{"formula": "SnGe3O8", "sg": "Immm", "case": "+2.4% uniaxial strain along [010]", "xc": "rigid-ion Morse (force field)", "total energy per atom referenced to zero strain [meV per atom]": 6.740, "σ_uniaxial (tensile > 0) [GPa]": 8.732}
{"formula": "WMoTe₄", "case": "freestanding sheet, -1.5% uniaxial strain in its plane, at right angles to a shortest lattice vector", "xc": "HSE06@PBE", "IP [eV]": 4.9}
{"formula": "BeNi", "sg": "Pm-3m", "case": "+0.8% biaxial strain in the (001) plane", "xc": "DFT (PBEsol)", "DOS near EF (about ±0.2 eV) [states/eV per atom]": 0.463, "average Fermi velocity [10⁵ m/s]": 4.709, "total energy per atom referenced to zero strain [meV per atom]": 0.302, "⟨σ∥⟩ (tension positive) [GPa]": 1.435}
{"formula": "Sr₃Fe₂O₅", "sg": "Immm", "case": "+1% biaxial strain in the (001) plane, other dimensions held", "xc": "DFT (PBEsol)", "remark": "doubtful", "total energy per atom referenced to zero strain [meV per atom]": 2.345}
{"formula": "InGaN₂", "sg": "Pmc2₁", "xc": "DFT (PBE)", "computed smallest valence-to-conduction band gap at the same k-point [eV]": 0.401, "measured": "In0.5Ga0.5N (alloy, wurtzite, P63mc): band gap = 1.75 eV (film, 295 K, optical absorption)"}
{"formula": "LuInGa₂O₆", "sg": "R3", "case": "on the lattice of ScInGa2O6", "xc": "DFT (PBEsol)", "computed band-gap energy [eV]": 2.7}
{"formula": "AgCuGa₂Se₄", "sg": "I4̄", "case": "-2.25% uniaxial strain along [110]", "xc": "DFT (PBEsol)", "total energy per atom referenced to zero strain [meV per atom]": 2.559, "σ_uniaxial (tensile > 0) [GPa]": -1.580}
{"formula": "spinel-type Fe₂AlO₄", "xc": "DFT-LDA", "total magnetic moment per atom [μ_B/atom]": 1.3}
{"formula": "BaSrHf₂O₆", "sg": "P4/mmm", "case": "+6.75% shear strain between [001] and [110]", "xc": "r2SCAN meta-GGA", "hole effective mass (harmonic mean over directions) [m₀]": 1.346, "total energy per atom referenced to zero strain [meV per atom]": 18.99, "shearing stress [GPa]": 6.388}
{"formula": "YIn5N6", "sg": "C2/m", "xc": "PET-OMat-S (machine-learned potential)", "E_f [eV/atom]": -0.1}
{"formula": "In₄P₃Sb", "sg": "R3m", "xc": "PET-OMAD-S (machine-learned potential)", "remark": "without LO-TO splitting", "ω_max(Γ) [1/cm]": 317}
{"formula": "ZrNbCN", "sg": "P4mm", "case": "+3% uniaxial strain along [001]", "xc": "MACE-MPA-0 (machine-learned potential)", "cell volume per atom [Å³/atom]": 12}
{"formula": "WMoS2Te2", "sg": "P-6m2", "case": "at 6 GPa", "xc": "DFT-LDA", "remark": "without LO-TO splitting", "ω_max(Γ) [1/cm]": 419}
{"formula": "KNbO3", "sg": "Amm2", "case": "started as Pm", "xc": "r2SCAN meta-GGA", "remark": "doubtful: it includes the strain energy of another functional's geometry", "relative energy E_rel (reference: R3m structure) [meV per atom]": 0.40}
{"formula": "PdNiSi₂", "sg": "P2₁", "xc": "optB88-vdW", "DOS near EF (about ±0.2 eV) [states/eV per atom]": 0.308}
{"formula": "TaNb₅N₆", "sg": "Pmm2", "case": "+1% biaxial strain in the (100) plane", "xc": "PET-OMat-S (machine-learned potential)", "cell volume per atom [Å³/atom]": 11}